Calculated properties

| crystal | symmetry | system | measured | functional | remark | calculated direct band gap [eV] |
|---|---|---|---|---|---|---|
| Ge5Si3 | P3m1 | +1.5% biaxial strain in the (0001) plane | - | HSE06@PBE | - | 0.676 |
| SnSi7 | Pmm2, orthorhombic | - | - | HSE06 | - | 0.955 |
| SnZnO2 | P4mm | - | - | HSE06@PBE | - | 2.499 |
| LaLuAl2O6 | I-42m, tetragonal | +3% biaxial strain in the (001) plane | - | PBEsol0 | - | 6.295 |
| cotunnite (PbCl2) | - | +1.5% biaxial strain in the (010) plane | unstrained PbCl2 (orthorhombic, Pnma): band gap 4.88 eV (298 K) | LDA | - | 3.719 |
| 2H-WSSe | - | - | WSSe (alloy, P63/mmc): optical gap 1.77 eV (1 layer, micro-photoluminescence peak) | LDA | - | 1.773 |
| W2Mo2S3Te5 | Pm, monoclinic | -3.6% biaxial strain in the (001) plane, other dimensions held | - | PBE0@PBE | - | 1.701 |
| Ga2TeSe | R3m | - | GaTe0.5Se0.5 (alloy, monoclinic, C2/m): band gap 1.8 eV (nanostructure, photoluminescence) | PBE+D3 | - | 0.431 |
| Na2PdC2 | P-3m1, trigonal | +2% biaxial strain in the (0001) plane | unstrained Na2PdC2 (P-3m1): smallest direct gap 2.09 eV (powder, diffuse reflectance) | GLLB-SC | - | 2.306 |
| InAlN2 | Pmn21 | - | Al0.5In0.5N (alloy, wurtzite, P63mc): optical gap 2.56 eV (film, sputtered on sapphire, degenerate n-type 10^20-10^21 cm-3, Burstein-Moss shifted) | PBEsol | - | 1.055 |
| Ta2RuNiSi2 | R-3m, rhombohedral | - | - | r²SCAN | doubtful: the gap is so narrow that the bands may be crossed or inverted | 0.112 |
| Li2VNbO6 | P4/m | - | - | PBEsol | - | 0.998 |
| NaLi2CuO2 | I4mm, tetragonal | - | - | PBEsol | - | 2.795 |
| YInN2 | P4/mmm, tetragonal | -2% biaxial strain in the (001) plane | - | r²SCAN | doubtful: the gap is so narrow that the bands may be crossed or inverted | 0.070 |
| Li3PS4 | I-42m, tetragonal | -2% uniaxial strain along [110] | - | HSE06@PBE | - | 4.000 |
| In2SeS | P3m1, trigonal | - | - | HSE06 | - | 1.331 |